First-principles data

CdP4 in P21/c / r2SCAN's bands fitted to HSE06's (with spin-orbit coupling) / Eg used (HSE06+SOC) 0.95 eV
InAlSb2 in P-4m2 / DD-RSH-CAM with spin-orbit coupling / calculated E_gap 1.0 eV
KZnAs in P63/mmc, bands: hse06, direction: fastest, kelvin: 300, field: 100, length: 50 / ensemble Monte Carlo (on r2SCAN's valleys corrected by HSE06) / electron peak velocity v_peak 1.82 10⁷ cm/s / electric field to reach 90% of the maximum electron drift velocity 10 kV/cm / threshold field Eth for peak electron velocity 14 kV/cm / (v_peak − vd(2E_peak))/v_peak for electrons 34 % / electron drift velocity under an applied field of 100 kV/cm 0.58 10⁷ cm/s / ensemble-averaged electron energy at a field strength of 100 kV/cm 0.653 eV
La2MgMnO6 in R-3 / HSE06 with independent particles, at long wavelengths / static birefringence Δn (HSE06, IPA) 0.035 / n(0) (HSE06, IPA) 2.15
Ni3In7 in Im-3m, No. 229 / r²SCAN / ρ_calc 8.39 g/cm3 / decomposition energy (negative if stable) -15 meV/atom / cohesive energy per atom 3.26 eV/atom / Fermi-level density of states 0.21 per eV per atom
ScPtP in Pnma, No. 62 / r²SCAN / calculated E_gap 0.0 eV
Cu2CdSiTe2S2 in C2, No. 5 / HSE06 / calculated minimum vertical gap between the valence and conduction bands 1.66 eV / calculated Eg^SOC 1.58 eV / ρ_calc 5.18 g/cm3 / decomposition energy (negative if stable) 54 meV/atom
Sm4IrTl in F-43m, No. 216 / r²SCAN / phonon-limited resistivity at 300 K along the most conductive direction (r2SCAN) 232.96 uOhm cm / r2SCAN electrical resistivity anisotropy ratio (max/min) 1.00 / phonon-limited resistivity at 77 K from the Ziman formula (r2SCAN) 51.38 uOhm cm / r2SCAN phonon-limited TCR at 300 K 0.341 % per K / Drude relaxation time at 300 K (r2SCAN) 7.2 fs / intraband plasma energy at the r2SCAN level 1.71 eV
beta-Ca2SiO4 in P21/c, No. 14 / r²SCAN / bulk elastic modulus 109 GPa; vs observed: bulk modulus 103 GPa (powder)
K2CdO2 in Pbcn, No. 60 / HSE06 / calculated E_gap 2.7 eV
MgZn2S3 in Cmc21, No. 36 / HSE06 / lattice thermal conductivity (LTC) along the highest-LTC direction, HSE06-BTE, 300 K 16.59 W/m·K
Ca2P2Se6 in P21/c, temperature: 600, carriers: electrons, doping: 19 / r²SCAN / AMSET n-type PF_best/PF_worst at 600 K and the optimal doping for the best axis 2.3 / peak dimensionless figure of merit for electron carriers at 600 K with an assumed phonon thermal conductivity κph 0.22 / electron deformation potential 0.8 eV / electronic dielectric constant supplied to AMSET 6.1 / static dielectric constant εs (AMSET input) 11.3 / polar phonon effective energy ħω_eff 23 meV
TiGe in Pnma, No. 62, nonmagnetic calculation / r²SCAN / ρ_calc 6.28 g/cm3 / cohesive energy per atom 4.91 eV/atom / Fermi-level density of states 0.218 per eV per atom; vs observed: TiGe (orthorhombic, Pmm2): density 5.86 g/cm³
Sc2CoIn8(113) surface in P4/mmm, No. 123, nonmagnetic calculation / r²SCAN / specific surface energy 0.8 J/m^2
Y5BSe4 in I4/m, (001) surface / r²SCAN / specific surface energy 0.6 J/m^2
Ba3Hf2O7 in I4/mmm, No. 139 / r2SCAN+rVV10 / κL along the highest-κ direction at 300 K (r2SCAN, BTE) 5.21 W/m·K / increase in lattice thermal conductivity on isotopic purification at 300 K (dispersion-corrected r2SCAN) 0.2 %